| Compound | Symmetry | System | Method | Remark | Result | measured |
|---|---|---|---|---|---|---|
| MgTe | F-43m | -0.8% biaxial strain in the (001) plane | DFT (PBEsol) | - | static dielectric constant 7.9 | unstrained MgTe (β, wurtzite, P63mc): static permittivity = 6.1 |
| tetragonal Ir3Ga2Al | P4/mmm | - | DFT (r2SCAN) | without LO-TO splitting | highest zone-center phonon frequency 379 cm⁻¹ | - |
| Nb4VCrMn6 | I4/mmm | - | GAM | - | volume 13.4 Å³ per atom | - |
| rhombohedral La4Hf | R-3m | at 2 GPa | DFT (r2SCAN) | - | calculated band gap 0.00 eV | - |
| cubic Gd3GaC | Pm-3m | - | DFT (PBEsol) | - | volume 22.7 Å³ per atom | - |
| rhombohedral Sr2Au3Ge | R-3m | +1.5% biaxial strain in the (0001) plane | HISS | - | calculated band gap 0.00 eV | - |
| trigonal ordered Si0.5Sn0.5 | P3m1 | - | DFT (PBEsol) | - | volume 26.9 Å³ per atom | - |
| orthorhombic BeCd4S2Se3 | Imm2 | - | DFT (PBEsol) | - | mean electron effective mass 0.11 electron masses | - |
| orthorhombic LuPdAs | Pnma | - | PET-OMat-S (machine-learned potential) | - | bulk modulus 109 GPa | - |
| orthorhombic Rb4HICl2 | Cmmm | - | DFT (r2SCAN) | doubtful: the cell and its end members may not have kept one structure | energy of mixing from Rb4HCl3 and Rb4HI3 in the Cmmm structure 3.385 meV/atom | - |
| cubic Ti6In2N | Fm-3m | - | hybrid DFT (HSE06) | - | formation energy -0.56 eV per atom | - |
| tetragonal BeMg3O4 | I-42m | - | MACE-MPA-0 (machine-learned potential) | - | volume 10.8 Å³ per atom | - |
| monoclinic HfTaPdSi2 | Cm | - | HISS | - | density of states within about 0.4 eV of the Fermi level 0.230 states/eV per atom; energy of mixing from Hf2PdSi2 and Ta2PdSi2 in the Immm structure -17.10 meV/atom | - |
| orthorhombic Zr5Al | Cmmm | - | PET-OMat-S (machine-learned potential) | - | shear modulus (Hill average) 30.31 GPa; Young's modulus (Hill average) 81.31 GPa; Poisson's ratio (Hill average) 0.342; longitudinal speed of sound in a polycrystal 4.534 km/s; transverse speed of sound in a polycrystal 2.224 km/s; elastic Debye temperature 266.1 K | - |
| tetragonal K2MoOBr5 | I4mm | - | DFT (r2SCAN) | - | lowest optical phonon at the zone centre (negative if imaginary) -33.68 cm⁻¹ | - |
| orthorhombic Ga3AlP2Sb2 | Cmm2 | +1.5% uniaxial strain along [001] | DFT (PBEsol) | - | lowest optical phonon at the zone centre (negative if imaginary) 60.32 cm⁻¹ | - |
| tetragonal CeCoGe3 | I4mm | - | r2SCAN+SOC | - | density of states within about 0.2 eV of the Fermi level 1.202 states/eV per atom | - |
| monoclinic ordered Si0.25Ge0.75C | Pm | - | DFT (PBEsol) | - | formation energy 0.82 eV per atom | - |
| 3R-WSe2 | R3m | - | r2SCAN+rVV10 | - | lowest optical phonon at the zone centre (negative if imaginary) 176.4 cm⁻¹; mean lattice thermal conductivity at 300 K 38.34 W/(m K); lattice thermal conductivity across the c axis at 300 K 56.45 W/(m K); mean lattice thermal conductivity at 300 K with a single isotope of each element 41.03 W/(m K) | WSe2 (P63/mmc): thermal conductivity = 40 W/(m K) (in the basal plane, 295 K, time-domain thermoreflectance) |
| orthorhombic ordered Ge0.5Si0.5O2 | Cmmm | - | rigid-ion Morse (force field) | without LO-TO splitting | highest zone-center phonon frequency 1003 cm⁻¹ | - |
| monoclinic MgCdHgS3 | Cm | - | PET-MAD-S 1.6+D3(BJ) (machine-learned potential) | - | bulk modulus 60 GPa | - |
| tetragonal Sc2IrSn | P4/mmm | - | DFT (r2SCAN) | - | formation energy -0.85 eV per atom | - |
| monoclinic Ca3Sn2PbSe6 | C2/m | - | DFT (r2SCAN) | without LO-TO splitting | highest zone-center phonon frequency 177 cm⁻¹ | - |
| 4H-GaSe | - | -1% uniaxial strain along [1-100] | r2SCAN0 | - | calculated smallest direct gap 2.849 eV | GaSe (P63mc): band gap = 3.5 eV (film, 1 layer, 77 K, scanning tunnelling spectroscopy) |